Calculated properties

Task: estimate the PBEsol result for chalcopyrite CuGaSe2 (space group I-42d).
Answer: volume 22 Å3/atom
When it is measured, the volume is 21.76 Å³/atom (293 K, diffraction).

Q: What does PET-OMat-S (machine-learned potential) give for W3Re (space group Immm) (+1.6% uniaxial strain along [010])?
A: The volume is 16 Å3/atom.

Task: estimate the HSE06 result for Sc2GaAlN4 (space group Imm2) (remark: doubtful: it includes the strain energy of another functional's geometry).
Answer: ΔE relative to the P4/mmm configuration -29.03 meV per atom

Q: What does r2SCAN give for CaS2 (space group I4/mmm)?
A: The directional harmonic mean hole mass ⟨1/m_h*⟩⁻¹ is 0.778 m_0.

Q: What does r2SCAN give for BaPt5 (space group P6/mmm) (biaxial ε_∥ = -0.75%, (0001) plane)?
A: The volume is 19 Å3/atom.

Q: What does GLLB-SC give for Hf3Si3N8 (space group R3) (ε_[0001] = +2.25%, uniaxial)?
A: The directional harmonic mean hole mass ⟨1/m_h*⟩⁻¹ is 2.418 m_0.

Task: estimate the rVV10 result for PbMnCl6 (space group Pmma).
Answer: D_calc 3.694 g/cm3, average nearest-neighbor distance 2.597 Å, lattice parameter a 6.443 Å, unit-cell edge length b 10.76 Å, unit cell dimension c 6.159 Å and avg. NN distance at the Mn site (6 neighbors) 2.440 Å

Task: estimate the HSE06 result for WS2 (space group P6_3/mmc) (+2% strain along [11-20], no Poisson relaxation).
Answer: theoretical E_gap 1.4 eV
Experiment gives unstrained WS2 (P63/mmc) a band gap of 1.4 eV (bulk, indirect).

Task: estimate the SevenNet-0 (machine-learned potential) result for CdHg5S6 (space group P1).
Answer: volume 26 Å3/atom

Q: What does RPBE give for a sheet of NaInI4?
A: The IP is 6.4 eV.

Task: estimate the rSCAN result for MgSiN2 (space group R3m) (biaxial ε_∥ = -1.5%, (0001) plane) (remark: doubtful).
Answer: directional harmonic mean hole mass ⟨1/m_h*⟩⁻¹ 0.949 m_0

Q: What does MACE-MPA-0 (machine-learned potential) give for SrCaCu2Se4 (space group P4/mmm) (-0.75% biaxial strain in the (100) plane)?
A: The volume is 24 Å3/atom.

Task: estimate the CHGNet 0.3.0 (machine-learned potential) result for Li2SnO2 (space group P-3m1).
Answer: K_0 82 GPa

Task: estimate the AM05 result for Ni2NBr (space group P3m1) (remark: doubtful).
Answer: average band velocity magnitude at E_F 2.300 10⁵ m/s

Q: What does PBEsol give for cubic GeTe (space group Fm-3m)?
A: The Hill shear modulus is 47.03 GPa, the polycrystalline Young's modulus (Hill) is 110.8 GPa, the C11 is 178.4 GPa, the C12 is -3.12 GPa and the C44 is 29.29 GPa.
Experiment gives GeTe (R3m) a shear modulus of 20 GPa (resonant ultrasound spectroscopy at room temperature) and a Young's modulus of 50.9 GPa (resonant ultrasound spectroscopy at room temperature).

Q: What does mBJ give for Zr3SiO8 (space group P2/m) (on the lattice of Ti3SiO8) (remark: doubtful: a control may not isolate what it is meant to, or may not be quite as described)?
A: The theoretical E_gap is 3.9 eV.

Q: What does PBEsol give for CoAl2O4 (space group Fd-3m) (remark: not the ground state)?
A: The E_form is -2.4 eV atom⁻¹.
Experiment gives CoAl2O4 (Fd-3m) a formation enthalpy of -1946.8 kJ/mol, or -2.8825 eV/atom (cubic, 298 K).

Task: estimate the LDA result for PbSi2C3 (space group I-4m2).
Answer: minimum optical phonon frequency ω_min at the Γ point (imaginary modes negative) 165.8 cm⁻¹

Task: estimate the LDA result for wurtzite AlSb (biaxial ε_∥ = +2.25%, (0001) plane) (remark: doubtful).
Answer: average electronic part of the relative permittivity 11.95
Measurements on unstrained AlSb (cubic, F-43m) find an electronic permittivity of 9.88.

Q: What does PBE+D3(BJ) give for ordered AlSe0.5S0.5 (space group P-6m2) (remark: without LO-TO splitting)?
A: The highest phonon wavenumber at q = 0 (without LO–TO splitting) is 483 cm⁻¹.

Task: estimate the MS2 result for RbNbN2 (space group R-3m) (remark: doubtful: it includes the strain energy of another functional's geometry).
Answer: E_form -0.6 eV atom⁻¹

Task: estimate the PBE result for ordered AlP0.6As0.4 (space group R3m) (ε_[0001] = +2%, uniaxial).
Answer: theoretical E_gap 1.2 eV

Task: estimate the HSE06 result for a nanosheet of BiAs3Se2Te4 (in the unit cell of BiSb3Se2Te4).
Answer: theoretical E_gap 0.7 eV

Q: What does PBEsol give for CsPbIClBr (space group Pmmm)?
A: The volume is 42 Å3/atom.